Calculated properties

| Crystal | Symmetry | lab value | Theory | Result |
|---|---|---|---|---|
| Ge2Te3 | P-31c, no. 163 | - | r²SCAN | cell volume per atom 36.1 A^3/atom |
| Al2CoO4 spinel | - | - | r2SCANh | net spin moment 0.00 μ_B/atom |
| MgAl2H8 | P-3m1 | formation enthalpy -96.6 kJ/mol (single crystal) | r2SCAN+rVV10 | enthalpy of formation -0.08 eV/atom |
| zinc-blende GaAs | F-43m | volume 22.59 Å³/atom (diffraction) | r²SCAN | cell volume per atom 22.7 A^3/atom |